Computed values

VNbO4 (Cmmm) by PBEsol => cell length a 6.569 Å, lattice parameter b 6.661 Å, c-axis lattice parameter 2.954 Å, crystallographic density D$_x$ 5.341 g/cm³, ⟨d$_{NN}$⟩ 1.971 Å
AlB$_2$P$_3$ (P-6m2) by r2SCAN+D4 => N(E) within ~0.4 eV of E$_F$ 0.236 states/eV per atom
ZrC$_2$O$_6$ (C222) by PBE => crystallographic density D$_x$ 3.078 g/cm³, ⟨d$_{NN}$⟩ 1.446 Å, cell length a 4.274 Å, lattice parameter b 9.520 Å, c-axis lattice parameter 5.602 Å, average distance from the C site to its 4 nearest neighbors 1.401 Å
Ba$_2$Sc$_4$HfZrO$_{12}$ (Pm) by PBEsol => directional harmonic mean hole mass ⟨1/m$_h$*⟩⁻¹ 1.512 m_e
ScIn2GaN4 (Cm), at 2.5 GPa by revTPSS => electron effective mass 0.12 m_e
Ba$_2$FeNbO$_6$ (P4/mmm), under biaxial strain of -3% in the (110) plane, other dimensions fixed by PET-OMat-S (machine-learned potential) (remark: not the ground state) => ΔE vs. the undeformed cell 27.65 meV per atom, average in-plane stress (tensile positive) -11.36 GPa
Ga5Al3As8 (P3m1), P3m1 order with 38% unlike pairs by HSE06@PBE => calculated VBM–CBM gap 1.17 eV
Mg2CdZnO4 (P3m1) by MACE-MPA-0 (machine-learned potential) => lowest q = 0 optical phonon frequency ν$_{opt}$ (minus sign if imaginary) 53.53 cm-1
hcp In by SevenNet-l3i5 (machine-learned potential) (remark: doubtful: it relaxed to a cell whose proportions differ from the given one's by over 8%) => mean atomic volume 27.8 A^3/atom; vs expt.: In (I4/mmm): volume 26.02 Å³/atom (diffraction)
CoBi$_2$O$_6$ (P1) by r2SCAN => largest single-site spin moment (m$_{max}$) 2.810 μ_B
rock-salt MgSe (Fm-3m) by HSEsol => calculated VBM–CBM gap 2.64 eV; vs expt.: MgSe (zinc blende, F-43m): band gap 4.05 eV (300 K)
V$_2$Se$_5$ (Pmmn) by PBEsol => crystallographic density D$_x$ 4.753 g/cm³, ⟨d$_{NN}$⟩ 2.365 Å, cell length a 4.824 Å, lattice parameter b 15.26 Å, c-axis lattice parameter 4.717 Å, minimum V–neighbor distance d$_{min}$ 2.303 Å
Zn$_2$SSe (F-43m) by WC (remark: doubtful: it includes the strain energy of another functional's geometry) => ΔE$_f$ -0.73 eV per atom
Sc$_4$AlGaN$_6$ (P4/nmm), (100) in-plane biaxial strain of +1.5% by PET-OMAD-S (machine-learned potential) => ΔE vs. the undeformed cell 6.870 meV per atom, average in-plane stress (tensile positive) 6.895 GPa
rock-salt VN by CHGNet 0.3.0 (machine-learned potential) => mean atomic volume 8.8 A^3/atom; vs expt.: volume 8.79 Å³/atom (diffraction)
Zn$_4$SiGe$_3$N$_8$ (P1), -1.2% [010] uniaxial strain by r2SCAN => directional harmonic mean hole mass ⟨1/m$_h$*⟩⁻¹ 1.253 m_e, ΔE vs. the undeformed cell 1.039 meV per atom, stress along the uniaxial loading direction (positive for tension) -2.366 GPa
OsPAs (Pmn2$_1$), at a pressure of 6 GPa by HSEsol => calculated VBM–CBM gap 1.39 eV
rock-salt TiC (Fm-3m) by LDA (remark: without LO-TO splitting) => maximum zone-center phonon frequency (no LO-TO splitting) 552 cm-1
CaGeSi (R3m) by PET-OMAD-S (machine-learned potential) => mean atomic volume 22.6 A^3/atom
Ge$_2$BC$_2$ (I4/mmm) by r2SCAN => N(E) within ~0.2 eV of E$_F$ 0.149 states/eV per atom
GeTi$_2$O$_6$ (C222) by PBE => mean atomic volume 19.2 A^3/atom
CoPd (P3m1) by PET-OMat-S (machine-learned potential) => ΔE$_f$ 0.05 eV per atom
Mo$_6$TlTe$_8$ (R-3) by SCAN => calculated VBM–CBM gap 0.00 eV
SmV2Fe10 (Immm) by PBE => cell length a 4.676 Å, lattice parameter b 8.477 Å, c-axis lattice parameter 8.549 Å
TaNb (Pm-3m), at a pressure of 4 GPa by PBE => K$_0$ 200 GPa
SiC (P-6m2) by r2SCAN+rVV10 (remark: without LO-TO splitting) => maximum zone-center phonon frequency (no LO-TO splitting) 1025 cm-1; vs expt.: SiC (3C (zinc blende), F-43m): highest zone-centre phonon 797.5 cm⁻¹ (292 K, FTIR reflectance)
ZrNiSi2 (Pmn21), -0.5% biaxial strain in the (001) plane by PBEsol => N(E) within ~0.2 eV of E$_F$ 0.290 states/eV per atom, ΔE vs. the undeformed cell 0.733 meV per atom, average in-plane stress (tensile positive) -1.562 GPa
Mg$_2$SnGeO$_4$ (Cm) by HSE06@PBE => calculated minimum direct band gap 2.540 eV
BaTiS$_3$ (P6$_3$/mmc) by PET-OMat-S (machine-learned potential) => mean atomic volume 23.4 A^3/atom; vs expt.: volume 22.92 Å³/atom (diffraction)
delafossite AgInO$_2$ by r2SCAN => lowest q = 0 optical phonon frequency ν$_{opt}$ (minus sign if imaginary) 81.64 cm-1
CaMnSnO4 (Imma), +1% uniaxial strain along [100] by rigid-ion Morse (force field) => ΔE vs. the undeformed cell 0.701 meV per atom, stress along the uniaxial loading direction (positive for tension) 1.637 GPa
Ag$_5$CuSn$_2$ (Pmm2), (100) in-plane biaxial strain of -1% by PBEsol => mean atomic volume 17.3 A^3/atom